DFT results

1. Ca3Pd2Ag7 [R-3m]: r²SCAN plasma frequency 5.13 eV, rms Fermi velocity 7.31 ×10⁵ m/s, resistivity times mean free path 14.3 ×10⁻¹⁶ Ω m², lowest plasma frequency 5.09 eV, highest plasma frequency 5.21 eV, resistivity times mean free path along best axis 13.6 ×10⁻¹⁶ Ω m²
2. trigonal Ir₁₂Si₇Y₂ [P3̄]: r²SCAN colour CIELAB (L*) 78, colour CIELAB (a*) 0.00, colour CIELAB (b*) 3, colour CIELAB (C*) 3
3. MgZn6Ga8 [R-3]: r²SCAN mean Bader basin volume (Mg) 6.7 Å³, mean Bader basin volume (Zn) 17.4 Å³, mean Bader basin volume (Ga) 19.8 Å³
4. T-phase BiFeO₃: HSE06 sizes of the largest moments within atomic spheres (Fe) 3.77 μB, sizes of the largest moments within atomic spheres (O) 0.24 μB [expt.: BiFeO3 (R3c): ordered moment = 3.75 μB (for Fe)]
5. BaMoCl6 [R-3]: r²SCAN+U+rVV10 mean Bader charge (Ba) 1.67 e, mean Bader charge (Mo) 2.02 e, mean Bader charge (Cl) -0.61 e
6. Th2Mn2Si2C [C2/m]: r²SCAN states at the Fermi level per eV per atom of its element (Th 6d) 0.63, states at the Fermi level per eV per atom of its element (Th 5f) 0.22, states at the Fermi level per eV per atom of its element (Mn 3d) 0.75, states at the Fermi level per eV per atom of its element (Si 3p) 0.17, states at the Fermi level per eV per atom of its element (C 2p) 0.12
7. trigonal Be₂H₈MnPu [P3̄1m]: r²SCAN mean Bader charge (Pu) 1.80 e, mean Bader charge (Mn) 0.18 e, mean Bader charge (Be) 1.68 e, mean Bader charge (H) -0.67 e
8. monoclinic Ba₂Cl₆Mg [P2₁/c]: HSE06 calculated least direct gap 6.99 eV, calculated band gap with spin-orbit coupling 6.97 eV
9. Li7O2Cl3 [I4/mmm]: r²SCAN electron density of states mass 0.57 m_e, effective density of conduction states at 300 K 1.1e+19 per cm³, distance to the next conduction band 1.21 eV, hole mass 2.8 m_e, hole density of states mass 6.2 m_e, effective density of valence states at 300 K 3.9e+20 per cm³
10. FePa2S6 [P21/c]: r²SCAN energy above hull 0.0 meV/atom, cohesive energy 5.41 eV/atom, density 6.45 g/cm³, formation energy with spin-orbit coupling -1.516 eV/atom
11. rhombohedral Al₁₇Mg₂ [R3̄m]: r²SCAN unscreened plasma energy of free electrons 7.34 eV, least unscreened plasma energy over polarisations 7.20 eV, lowest plasmon 14.99 eV, plasmonic quality −ε1/ε2 at 633 nm 1.8, sunlight absorbed by an opaque piece 11 %, daylight through a 10 nm film 10 %
12. La2Zn2N3 [C2/m]: r²SCAN nearest neighbours (Zn–N) 1.99 Å, nearest neighbours (La–N) 2.57 Å
13. orthorhombic FeTe₄V [Pmn2₁]: r²SCAN+rVV10 nearest neighbours (Fe–Te) 2.56 Å, nearest neighbours (V–Te) 2.62 Å
14. monoclinic F₂OTe [P2₁]: r²SCAN+rVV10 volume 14.6 Å³/atom [expt.: volume = 15.07 Å³/atom (diffraction)]
15. rhombohedral Al₆Ga₁₂Mg [R3̄m]: r²SCAN unscreened plasma energy of free electrons 6.01 eV, least unscreened plasma energy over polarisations 4.60 eV, lowest plasmon 14.07 eV, plasmonic quality −ε1/ε2 at 633 nm 1.5, sunlight absorbed by an opaque piece 14 %, daylight through a 10 nm film 11 %
16. orthorhombic C₃H₇CdNO₆ [Pna2₁]: r²SCAN+rVV10 mean Bader basin volume (N) 15.1 Å³, mean Bader basin volume (H) 4.2 Å³, mean Bader basin volume (Cd) 14.5 Å³, mean Bader basin volume (C) 6.1 Å³, mean Bader basin volume (O) 15.9 Å³
17. tetragonal As₄La₂Rh₃Zn [P4̄m2]: r²SCAN states at the Fermi level 0.38 per eV per atom
18. Sc6Ni5Ru [Cmmm]: r²SCAN shear modulus 48.1 GPa, Young's modulus 128 GPa, Poisson ratio 0.33, density 5.85 g/cm³, hydrostatic bulk modulus 122 GPa, universal anisotropy index 0.12
19. AlCr5S8 [F-43m]: r²SCAN elastic constant (C11) 142 GPa, elastic constant (C12) 72.0 GPa, elastic constant (C44) 47.7 GPa
20. orthorhombic Mg₂MnPt₃ [Cmmm]: r²SCAN states at Fermi level with spin-orbit coupling 0.22 per eV per atom, cohesive energy with spin-orbit coupling 4.49 eV/atom
21. triclinic Cl₂O₁₁Te₄Zr₂ [P1̄]: r²SCAN+rVV10 shear modulus 28.1 GPa, Young's modulus 68.2 GPa, Poisson ratio 0.21, density 4.89 g/cm³, hydrostatic bulk modulus 31.1 GPa, universal anisotropy index 1.9
22. rhombohedral CrF₆Mo [R3̄]: r²SCAN+U bulk over shear modulus 1.06, longitudinal sound speed 4.16 km/s, transverse sound speed 2.69 km/s, mean sound speed 2.95 km/s, Debye temperature 375 K, minimum lattice thermal conductivity 0.97 W/(m K)
23. monoclinic Ca₂F₂O₂ [C2/m]: HSE06 calculated band gap 4.92 eV
24. Y2PdSn [Amm2]: r²SCAN field gradient Vzz (Pd) 10.2 ×10²¹ V/m², field gradient's asymmetry (Pd) 0.15, quadrupole coupling size (Pd) 163 MHz, highest NQR line (Pd) 48.6 MHz, field gradient Vzz (Sn) -2.00 ×10²¹ V/m², field gradient's asymmetry (Sn) 0.88